DFT results

Within r2SCAN meta-GGA, AlO(OH) in Pmn2_1, orthorhombic (remark: without LO-TO splitting) is found to have a top zone-centre optical mode of 2713 1/cm. When AlO(OH) (boehmite, orthorhombic, Cmc21) is measured, the highest zone-centre phonon is 3290 cm⁻¹ (powder, 300 K, FTIR). CdSc2O4 in Fd-3m was studied in r2SCAN meta-GGA (remark: without LO-TO splitting), where its top zone-centre optical mode equals 639 1/cm. Within r2SCAN meta-GGA, K7LiSc8Cl16F16 in Fmm2, orthorhombic (remark: without LO-TO splitting) is found to have a top zone-centre optical mode of 589 1/cm. Within r2SCAN meta-GGA, PbGe(BO3)2 in R-3, rhombohedral (remark: without LO-TO splitting) is found to have a top zone-centre optical mode of 1236 1/cm.